cubanite (CuFe2S3) [Pnma] by B3LYP -> calculated bandgap 2.2 eV
alpha-SnSe [Pnma], on the r2SCAN+rVV10 structure by mBJ -> calculated bandgap 1.0 eV [experimental value: band gap 0.9 eV (Pnma, indirect)]
BaTm2ZnO5 [Pnma] by RPBE (remark: 4f levels left out) -> calculated bandgap 3.1 eV
orthorhombic elemental iodine, geometry from r2SCAN plus rVV10 nonlocal correlation by mTASK -> calculated bandgap 1.5 eV [experimental value: band gap 1.3 eV]
pyrochlore La2Hf2O7 [Fd-3m] by B3LYP -> calculated bandgap 6.3 eV [experimental value: La2Hf2O7 (Fd-3m): band gap 5.6 eV (film, photoconductivity)]
orthorhombic molybdic oxide, geometry from r2SCAN plus rVV10 nonlocal correlation by G0W0@PBE -> calculated bandgap 3.6 eV [experimental value: band gap 3.2 eV (orthorhombic alpha-MoO3)]
delta-molybdenum mononitride [P6_3mc] by PBE0 -> calculated bandgap 0.0 eV [experimental value: band gap 0 eV (a metal, no gap)]
Mn2Mo3O8 [P6_3mc] by r2SCAN -> calculated bandgap 1.1 eV
dolomite (calcium magnesium dicarbonate) by revPBE+D3 -> calculated bandgap 5.2 eV
ZrSeS [P3m1] by PBE0 -> calculated bandgap 2.1 eV [experimental value: ZrSeS (alloy, P-3m1): band gap 1.32 eV (optical absorption)]
BiCdO2Cl [P21/m], on the r2SCAN+rVV10 structure by DD-r2SCANH with spin-orbit coupling -> calculated bandgap 4.9 eV
tetraboron carbide [Cm] by r2SCAN -> calculated bandgap 3.2 eV [experimental value: B4C (rhombohedral, R-3m): band gap 2.1 eV (298 K, listed as direct)]
monoclinic NiP2 [C2/c] by r2SCAN0 -> calculated bandgap 2.0 eV [experimental value: optical gap 0.73 eV (300 K, direct)]
vanadyl molybdate [P4/n], geometry from r2SCAN+U with rVV10 dispersion by G0W0@r2SCAN+U with spin-orbit coupling -> calculated bandgap 2.7 eV [experimental value: band gap 1.6 eV (photoacoustic spectroscopy)]
Ce3Ga3Ge2O10S3 [P-62c] by PBE0 -> calculated bandgap 3.9 eV
CsCl-type CsAu [Pm-3m], on the r2SCAN structure by PBE0 -> calculated bandgap 1.7 eV [experimental value: optical gap 2.5 eV (strong excitonic absorption threshold, weaker absorption at lower energies, optical absorption)]
perovskite potassium cobalt trifluoride [Pm-3m] by HSE06 -> calculated bandgap 5.1 eV
LiYF4 [I41/a], on the r2SCAN structure by mTASK -> calculated bandgap 10.8 eV [experimental value: band gap 10.3 eV (scheelite, single crystal)]
CuCd(SeO3)2 [P2_1/c], at the r²SCAN equilibrium geometry by HSE06 -> calculated bandgap 4.1 eV
chalcopyrite silver aluminium telluride, geometry from r2SCAN plus rVV10 nonlocal correlation by mBJ -> calculated bandgap 2.1 eV [experimental value: band gap 2.27 eV]
trichromium silicide [Pm-3n] by revTPSS -> calculated bandgap 0.0 eV [experimental value: band gap 0 eV (A15, metallic, no gap)]
Sr2PbO4-type cadmium orthostannate, at the r²SCAN equilibrium geometry by r2SCAN0 -> calculated bandgap 3.1 eV
caesium iodate [R3m] by vdW-DF-cx -> calculated bandgap 2.8 eV [experimental value: band gap 4.2 eV (powder)]
TiNiSb [F-43m] by PBE0 -> calculated bandgap 0.0 eV